{"compound": "TiTaO4", "space_group": "P21/c", "method": "PBEsol", "density of states within about 0.4 eV of the Fermi level [states/eV per atom]": 0.482, "spin polarisation near the Fermi level [%]": 53.20, "largest spin moment on one atom [μB]": 0.607}
{"compound": "C4HfNbTaV", "space_group": "R3m, rhombohedral", "method": "PBE", "density of states within about 0.4 eV of the Fermi level [states/eV per atom]": 0.370}
{"compound": "CdFeO2", "space_group": "R-3m", "method": "PBE", "density of states within about 0.4 eV of the Fermi level [states/eV per atom]": 0.613, "spin polarisation near the Fermi level [%]": -94.06, "largest spin moment on one atom [μB]": 3.639}
{"compound": "Ge2MoSi4W2", "space_group": "Cm, monoclinic", "system": "zinc-for-silicon substitution (Zn_Si) (next to 2 Ge, 3 Mo, 3 Si and 2 W), site fraction 1/12", "method": "r²SCAN", "density of states within about 0.4 eV of the Fermi level [states/eV per atom]": 0.226}
{"compound": "Al4CuRh", "space_group": "I422, tetragonal", "system": "neutral aluminum-on-copper antisite (Al_Cu), supercell size: 24 atoms", "method": "TPSS", "density of states within about 0.4 eV of the Fermi level [states/eV per atom]": 0.418}
{"compound": "epsilon-Fe3N", "system": "boron-for-nitrogen substitution (B_N), 25% B-doped", "method": "PBEsol", "density of states within about 0.4 eV of the Fermi level [states/eV per atom]": 0.849, "spin polarisation near the Fermi level [%]": -33.28, "net spin moment of the cell [μB]": 24.5, "largest spin moment on one atom [μB]": 2.103}
{"compound": "C3Nb4Ta2", "space_group": "Cm, monoclinic", "system": "hafnium-for-tantalum substitution (Hf_Ta) (site 2 of 2), site fraction 1/6", "method": "r2SCAN+SOC", "density of states within about 0.4 eV of the Fermi level [states/eV per atom]": 0.369}
{"compound": "hessite (Ag2Te)", "system": "neutral silver vacancy (V_Ag) (8-fold site), supercell size: 24 atoms", "method": "PBEsol", "density of states within about 0.4 eV of the Fermi level [states/eV per atom]": 0.275}
{"compound": "Al3Cu4Ru3", "space_group": "Pm, monoclinic", "system": "palladium-for-copper substitution (Pd_Cu) (next to 2 Al, 5 Cu and 5 Ru), 25% Pd-doped", "method": "MS2", "density of states within about 0.4 eV of the Fermi level [states/eV per atom]": 0.607}
{"compound": "B2 CoFe", "space_group": "Pm-3m", "system": "Pd substituting for Co, 12.5% Pd", "method": "PBE", "remark": "doubtful", "density of states within about 0.4 eV of the Fermi level [states/eV per atom]": 0.805, "spin polarisation near the Fermi level [%]": -63.13}
{"compound": "PbSnSe3", "system": "sheet", "method": "LDA", "density of states within about 0.4 eV of the Fermi level [states/eV per atom]": 0.361}
{"compound": "Co2FeNi", "space_group": "P4/mmm, tetragonal", "system": "zinc-for-iron substitution (Zn_Fe), 25% Zn-doped", "method": "AM05", "density of states within about 0.4 eV of the Fermi level [states/eV per atom]": 1.105, "spin polarisation near the Fermi level [%]": -48.13, "net spin moment of the cell [μB]": 21.87, "largest spin moment on one atom [μB]": 2.512}
{"compound": "AgAu", "space_group": "P4/mmm, tetragonal", "method": "PBE", "density of states within about 0.4 eV of the Fermi level [states/eV per atom]": 0.277, "shear modulus (Hill average) [GPa]": 27.54, "Young's modulus (Hill average) [GPa]": 76.54, "energy of mixing from Ag and Au in the Fm-3m structure [meV/atom]": -61.63, "Poisson's ratio (Hill average)": 0.390, "longitudinal speed of sound in a polycrystal [km/s]": 3.272}
{"compound": "TiAl", "space_group": "P-6m2", "system": "Si substituting for Al, 1 in 18", "method": "PBE", "density of states within about 0.4 eV of the Fermi level [states/eV per atom]": 1.066}
{"compound": "AlB2-type MnB2", "space_group": "P6/mmm", "method": "LDA", "density of states within about 0.4 eV of the Fermi level [states/eV per atom]": 0.312, "largest spin moment on one atom [μB]": 2.092, "expt.": "ordered moment = 2.6 μB (powder, for Mn, neutron diffraction)"}
{"compound": "Pt4Te7S", "space_group": "P3", "system": "Br substituting for Te (site 2 of 3), 1 in 21", "method": "rVV10", "density of states within about 0.4 eV of the Fermi level [states/eV per atom]": 0.429}
{"compound": "N3Ti2Zr", "space_group": "I4/mmm, tetragonal", "system": "tin-for-titanium substitution (Sn_Ti), site fraction 1/10", "method": "PBE", "density of states within about 0.4 eV of the Fermi level [states/eV per atom]": 0.395}
{"compound": "C4NbSi3", "space_group": "P3m1, trigonal", "method": "PBE", "density of states within about 0.4 eV of the Fermi level [states/eV per atom]": 0.310}
{"compound": "Co4NbTa", "space_group": "F-43m, cubic", "method": "PBE", "density of states within about 0.4 eV of the Fermi level [states/eV per atom]": 1.465, "largest spin moment on one atom [μB]": 0.241}
{"compound": "C2SiW", "space_group": "R3m, rhombohedral", "system": "antimony-for-silicon substitution (Sb_Si), site fraction 1/7", "method": "LDA", "density of states within about 0.4 eV of the Fermi level [states/eV per atom]": 0.434}
{"compound": "SnGe", "space_group": "F-43m", "method": "revPBE", "density of states within about 0.4 eV of the Fermi level [states/eV per atom]": 0.087}
{"compound": "Ga4PSb3", "space_group": "P-43m, cubic", "method": "PBE", "density of states within about 0.4 eV of the Fermi level [states/eV per atom]": 0.041, "energy of mixing from GaSb and GaP in the F-43m structure [meV/atom]": 45.65}
{"compound": "1T-Se2Ti", "system": "lanthanum-for-titanium substitution (La_Ti), site fraction 1/9", "method": "LDA", "density of states within about 0.4 eV of the Fermi level [states/eV per atom]": 0.338}
{"compound": "MgZn", "space_group": "P63/mmc, hexagonal", "system": "aluminum-for-zinc substitution (Al_Zn), 5.56% Al-doped", "method": "PBE", "density of states within about 0.4 eV of the Fermi level [states/eV per atom]": 0.328}